Simulation summary

Sb2Se3 [Pnma], ultrathin sheet, layer count 2 | HSE06@PBE | ionization potential: 5.23 eV; vs experiment: Sb2Se3 (orthorhombic, Pbnm setting, Pnma): ionisation energy 5.13 eV ((100) face, XPS valence band edge and secondary electron cut-off)
CsI, thin film exposing the (001) face, ca. 8 Å thick, outermost cesium exchanged for potassium | HSE03 | ionization potential: 6.27 eV
In2PSb [P3m1], (11-20) surface, 4.4 Å film | DFT (PBEsol) | ionization potential: 5.25 eV
1T-SnSe2 [P-3m1], sheet, 3 layers | r2SCAN+D3(BJ) | ionization potential: 6.29 eV